DFT results

MgCa2O3 [P-3m1] by SevenNet-0 (machine-learned potential) → volume 12.6 Å³ per atom
Zr2Co [I4/mcm] by mBEEF → energy of formation -0.26 eV per atom [expt.: formation enthalpy = -79.3 kJ/mol, or -0.274 eV per atom (by direct synthesis calorimetry)]
Al4Ta2Ti [I4/mmm] by r2SCAN+SOC → volume 17.0 Å³ per atom
Ca4Si2Se7S [Pm], +1.6% biaxial strain in the (100) plane by r2SCAN meta-GGA → volume 26.2 Å³ per atom
Sn4SiGe5 [Imm2] by DFT (PBEsol) → density of states within about 0.4 eV of the Fermi level 0.114 states/eV per atom, shear modulus (Hill average) 31.24 GPa, Young's modulus (Hill average) 78.95 GPa, highest zone-centre vibration of the computed cell 344.1 cm⁻¹, energy of mixing from Sn2Si3 and Sn2Ge3 in the Imm2 structure 0.448 meV/atom, Poisson's ratio (Hill average) 0.264
AgNb2 [I4/mcm] by DFT (PBEsol) → volume 17.8 Å³ per atom
NiRh5 [P4/mmm] by PBEsol+DMFT → calculated band gap 0.00 eV
Bi3PtCa2 [R32] by DFT (PBEsol) → transverse speed of sound in a polycrystal 1.167 km/s, elastic Debye temperature 128.8 K
WCd2MgN4 [I-42m] by PET-MAD-S 1.6 (machine-learned potential) → bulk modulus 120 GPa
CuNbTaHf [F-43m], on the lattice of HfTaNbIr by HSE06 hybrid DFT → density of states within about 0.2 eV of the Fermi level 0.657 states/eV per atom, mean Fermi velocity 4.289 10⁵ m/s
PtTiCa2O6 [I4/m] by LAK (remark: doubtful: it includes the strain energy of another functional's geometry) → energy of formation -2.62 eV per atom
CoLu [P21/m] by r2SCAN meta-GGA → density of states within about 0.4 eV of the Fermi level 1.003 states/eV per atom, highest zone-centre vibration of the computed cell 288.4 cm⁻¹